At the DFT-PBEsol level, a two-dimensional crystal of tungsten sulfide (WS₂) (under an in-plane biaxial strain of -1%) (remark: without LO-TO splitting) shows a top zone-centre optical mode of 443 cm⁻¹.
At the DFT (r2SCAN) level, tantalum rhodium silicide (Ta₄RhSi) (space group I422) (remark: without LO-TO splitting) shows a top zone-centre optical mode of 401 cm⁻¹.
According to SevenNet-l3i5 (machine-learned potential), Nb3AlN2 (space group P63/mmc) (remark: without LO-TO splitting) has a top zone-centre optical mode of 559 cm⁻¹.
According to N12, barium gold phosphide (Ba₂AuP) (space group R3m) (remark: without LO-TO splitting) has a top zone-centre optical mode of 205 cm⁻¹.
According to PET-MAD-S 1.6 (machine-learned potential), Cu₂ZnSiS₂Te₂ (space group C2) (remark: without LO-TO splitting) has a top zone-centre optical mode of 443 cm⁻¹.
According to PET-OMat-S (machine-learned potential), Cu3Co4Ni5 (space group Pmm2) (remark: without LO-TO splitting) has a top zone-centre optical mode of 275 cm⁻¹.
At the MACE-MPA-0 (machine-learned potential) level, intermetallic Mn₂Pt₂Ni₅ (space group C2/m) (remark: without LO-TO splitting) shows a top zone-centre optical mode of 258 cm⁻¹.
At the SevenNet-l3i5 (machine-learned potential) level, Al5Sb3Se3 (space group Pmm2) (remark: without LO-TO splitting) shows a top zone-centre optical mode of 394 cm⁻¹.
According to DFT-PBEsol, intermetallic Ru₂PtAl₄ (space group R-3m) (remark: without LO-TO splitting) has a top zone-centre optical mode of 363 cm⁻¹.
According to DFT-PBEsol, Mg2TiO4 (space group I-42d) (remark: without LO-TO splitting) has a top zone-centre optical mode of 767 cm⁻¹. When Mg2TiO4 (alloy, Fd-3m) is measured, the highest zone-centre phonon is 728 cm⁻¹ (Raman spectroscopy).
According to EAM (force field), intermetallic Pd₅Al₃ (space group Cmmm) (remark: doubtful: it relaxed to a cell whose proportions differ from the given one's by over 8%; without LO-TO splitting) has a top zone-centre optical mode of 289 cm⁻¹.
At the PET-MAD-S 1.6+D3(BJ) (machine-learned potential) level, BiN₂F₅ (space group Immm) (remark: without LO-TO splitting) shows a top zone-centre optical mode of 2401 cm⁻¹.
At the rVV10 level, XeC2O4F2 (space group C2/m) (at 1 GPa) (remark: without LO-TO splitting) shows a top zone-centre optical mode of 2282 cm⁻¹.
According to DFT-PBEsol, Y2TiCu6 (space group P6/mmm) (remark: without LO-TO splitting) has a top zone-centre optical mode of 264 cm⁻¹.
At the SevenNet-0 (machine-learned potential) level, intermetallic BaIrGa₂ (space group R-3m) (remark: without LO-TO splitting) shows a top zone-centre optical mode of 167 cm⁻¹.
At the GAM level, NiSiP₂ (space group P-4m2) (remark: without LO-TO splitting) shows a top zone-centre optical mode of 533 cm⁻¹.